First-principles data

| Compound | Symmetry | System | Functional | Result | measured |
|---|---|---|---|---|---|
| PtP2O2 | R-3m, no. 166 | - | r2SCAN+rVV10 | crystal density 6.184 g cm⁻³; mean NN distance 2.060 Å; a-axis lattice constant 3.020 Å; cell parameter along the c axis 29.47 Å; average P-site bond length (first coordination sphere) 2.122 Å | - |
| Rh2O3(II)-type Ga2O3 | - | - | r2SCAN | crystal density 6.585 g cm⁻³; mean NN distance 1.941 Å; a-axis lattice constant 7.363 Å; unit-cell parameter b 5.011 Å; cell parameter along the c axis 5.124 Å; minimum Ga–neighbor distance d_min 1.935 Å | Ga2O3 (α, R-3c): density 6480 kg/m³ |
| AlAsO4 | P1, no. 1 | - | HSE06 | crystal density 2.877 g cm⁻³; mean NN distance 1.672 Å; a-axis lattice constant 7.278 Å; unit-cell parameter b 7.290 Å; cell parameter along the c axis 8.832 Å | AlAsO4 (alarsite, P3121): density 3.32 g/cm³ |
| LaLu2Ni4Zn2 | C2/m, no. 12 | - | r2SCAN | crystal density 9.006 g cm⁻³; mean NN distance 2.534 Å; a-axis lattice constant 9.616 Å; unit-cell parameter b 4.108 Å; cell parameter along the c axis 8.036 Å; lattice parameter β (conventional cell) 97.02 deg | - |
| Sb4SSe5 | C2/m, no. 12 | - | r2SCAN | crystal density 5.208 g cm⁻³; mean NN distance 2.651 Å; a-axis lattice constant 18.40 Å; unit-cell parameter b 4.050 Å; cell parameter along the c axis 7.961 Å; lattice parameter β (conventional cell) 100.8 deg | - |
| BaCu2BiSb | Pmmn, no. 59 | - | r2SCAN | crystal density 8.022 g cm⁻³; mean NN distance 2.840 Å; a-axis lattice constant 4.749 Å; unit-cell parameter b 4.762 Å; cell parameter along the c axis 10.89 Å; average Cu-site bond length (first coordination sphere) 2.864 Å | - |
| ZrCo3Ge4 | Pm, no. 6 | - | r2SCAN | crystal density 7.979 g cm⁻³; mean NN distance 2.377 Å; a-axis lattice constant 5.346 Å; unit-cell parameter b 3.702 Å; cell parameter along the c axis 6.000 Å; lattice parameter β (conventional cell) 101.7 deg | - |
| SnTeSe | P3m1 | - | r2SCAN+D3(BJ) | crystal density 6.197 g cm⁻³; mean NN distance 2.825 Å; a-axis lattice constant 3.970 Å; cell parameter along the c axis 25.54 Å; Te-site bond length averaged over the 3 nearest neighbours 2.918 Å | - |
| Fe3Se4 | P63/m, no. 176 | - | PBEsol | crystal density 6.666 g cm⁻³; mean NN distance 2.364 Å; a-axis lattice constant 8.797 Å; cell parameter along the c axis 3.594 Å; Fe-site bond length averaged over the 6 nearest neighbours 2.425 Å | Fe3Se4 (monoclinic, pseudo NiAs type, C2/m): density 6.52 g/cm³ (powder, 293 K, X-ray density from cell, neutron diffraction) |
| Ir3Rh3Al2 | Pmmm | - | r2SCAN | crystal density 14.06 g cm⁻³; mean NN distance 2.694 Å; a-axis lattice constant 3.810 Å; unit-cell parameter b 3.816 Å; cell parameter along the c axis 7.632 Å; Ir-site bond length averaged over the 12 nearest neighbours 2.697 Å | - |
| Al5Ga3P6Sb2 | Cm, no. 8 | - | r2SCAN | crystal density 3.583 g cm⁻³; mean NN distance 2.398 Å; a-axis lattice constant 13.09 Å; unit-cell parameter b 7.943 Å; cell parameter along the c axis 9.501 Å; lattice parameter β (conventional cell) 133.5 deg | - |
| Ru8Sn | I4/mmm, no. 139 | - | PBEsol | crystal density 12.15 g cm⁻³; mean NN distance 2.572 Å; a-axis lattice constant 8.139 Å; cell parameter along the c axis 3.825 Å; Ru-site bond length averaged over the 12 nearest neighbours 2.702 Å | - |
| Zr2Cu | I4/mmm, no. 139 | - | r2SCAN | crystal density 7.047 g cm⁻³; mean NN distance 2.854 Å; a-axis lattice constant 3.220 Å; cell parameter along the c axis 11.18 Å; Cu-site bond length averaged over the 12 nearest neighbours 2.976 Å | a = 3.22, c = 11.183 Å (X-ray powder diffraction) |
| WCo3 | P-6m2, no. 187 | - | PBEsol | crystal density 12.52 g cm⁻³; mean NN distance 2.482 Å; a-axis lattice constant 2.611 Å; cell parameter along the c axis 8.102 Å; W-site bond length averaged over the 12 nearest neighbours 2.612 Å | - |
| La2Nb2O7 | C2/m, no. 12 | - | r2SCAN | crystal density 4.990 g cm⁻³; mean NN distance 2.021 Å; a-axis lattice constant 6.922 Å; unit-cell parameter b 10.42 Å; cell parameter along the c axis 5.417 Å; lattice parameter β (conventional cell) 101.3 deg | - |
| IrRhZnAl | P4222, no. 93 | - | r2SCAN | crystal density 12.07 g cm⁻³; mean NN distance 2.578 Å; a-axis lattice constant 5.977 Å; cell parameter along the c axis 5.970 Å | - |
| Ga2Al3B3As8 | P-6m2 | - | r2SCAN+D3(BJ) | crystal density 4.056 g cm⁻³; mean NN distance 2.246 Å; a-axis lattice constant 3.683 Å; As-site bond length averaged over the 3 nearest neighbours 2.246 Å | - |
| Sr4Au4AsPBi2 | P3m1, no. 156 | - | r2SCAN | crystal density 8.462 g cm⁻³; mean NN distance 2.919 Å; a-axis lattice constant 4.663 Å; cell parameter along the c axis 17.32 Å; Au-site bond length averaged over the 3 nearest neighbours 2.697 Å | - |
| Ni5TiS2 | I4/mmm, no. 139 | - | r2SCAN+rVV10 | crystal density 6.205 g cm⁻³; mean NN distance 2.280 Å; a-axis lattice constant 3.556 Å; cell parameter along the c axis 17.16 Å; Ti-site bond length averaged over the 12 nearest neighbours 2.521 Å | - |
| H8Zn3P2O12 | P21/c, no. 14 | - | HSE06 | crystal density 3.321 g cm⁻³; mean NN distance 1.331 Å; a-axis lattice constant 9.398 Å; unit-cell parameter b 4.697 Å; cell parameter along the c axis 10.47 Å; lattice parameter β (conventional cell) 97.42 deg | H8Zn3P2O12 (hopeite, orthorhombic, Pnma): density 3.05 g/cm³ (specific gravity of mineral) |
| GeFBr | P21/m, no. 11 | - | rVV10 | crystal density 4.133 g cm⁻³; mean NN distance 2.259 Å; a-axis lattice constant 5.764 Å; unit-cell parameter b 4.284 Å; cell parameter along the c axis 6.060 Å; lattice parameter β (conventional cell) 112.9 deg | - |
| K5CuO2Te | P4/mmm, no. 123 | - | r2SCAN | crystal density 2.685 g cm⁻³; mean NN distance 2.498 Å; a-axis lattice constant 5.379 Å; cell parameter along the c axis 8.949 Å; K-site bond length averaged over the 2 nearest neighbours 2.700 Å | - |
| ReZr2S2Se4 | P3m1, no. 156 | - | r2SCAN+rVV10 | crystal density 5.864 g cm⁻³; mean NN distance 2.599 Å; a-axis lattice constant 3.534 Å; cell parameter along the c axis 19.61 Å; Zr-site bond length averaged over the 6 nearest neighbours 2.669 Å | - |
| Ti2Mo2C3 | R-3m | - | r2SCAN | crystal density 6.696 g cm⁻³; mean NN distance 2.116 Å; a-axis lattice constant 3.068 Å; cell parameter along the c axis 29.54 Å; Ti-site bond length averaged over the 3 nearest neighbours 2.067 Å | - |
| Mg3SeTe2 | I-4m2 | - | PBEsol | crystal density 3.657 g cm⁻³; mean NN distance 2.690 Å; a-axis lattice constant 4.449 Å; cell parameter along the c axis 18.68 Å; Mg-site bond length averaged over the 4 nearest neighbours 2.717 Å | - |
| CaMgPt4 | F-43m, no. 216 | - | PBEsol | crystal density 13.25 g cm⁻³; mean NN distance 2.803 Å; a-axis lattice constant 7.509 Å; Pt-site bond length averaged over the 6 nearest neighbours 2.655 Å | - |
| RuPd4IrSi3 | Amm2, no. 38 | - | PBEsol | crystal density 10.66 g cm⁻³; mean NN distance 2.407 Å; a-axis lattice constant 3.650 Å; unit-cell parameter b 10.41 Å; cell parameter along the c axis 6.586 Å; Ir-site bond length averaged over the 4 nearest neighbours 2.382 Å | - |
| Rb2CuTlF6 | Fm-3m | - | r2SCAN | crystal density 5.581 g cm⁻³; mean NN distance 2.256 Å; a-axis lattice constant 8.697 Å | - |
| W3Pt | Pm-3n | +1% biaxial strain in the (001) plane | r2SCAN | crystal density 19.39 g cm⁻³; mean NN distance 2.586 Å; shortest Pt–neighbor distance in the first coordination shell 2.798 Å; longest Pt–neighbour distance in the first coordination sphere 2.829 Å; ε_zz (z normal to the (001) plane) -0.545 % | - |
| Mg2CdZnSe4 | Cm, no. 8 | - | r2SCAN | crystal density 4.345 g cm⁻³; mean NN distance 2.524 Å; a-axis lattice constant 13.85 Å; unit-cell parameter b 4.177 Å; cell parameter along the c axis 7.276 Å; lattice parameter β (conventional cell) 99.89 deg | - |
| ZrNbGaC | P-3m1, no. 164 | ordered P3m1 structure with 0% unlike-atom pairs | r2SCAN | crystal density 7.038 g cm⁻³; mean NN distance 2.395 Å | - |
| InScN2 | P-3m1, no. 164 | - | r2SCAN+rVV10 | crystal density 5.549 g cm⁻³; mean NN distance 2.158 Å; a-axis lattice constant 3.736 Å; cell parameter along the c axis 9.296 Å; In-site bond length averaged over the 5 nearest neighbours 2.250 Å | - |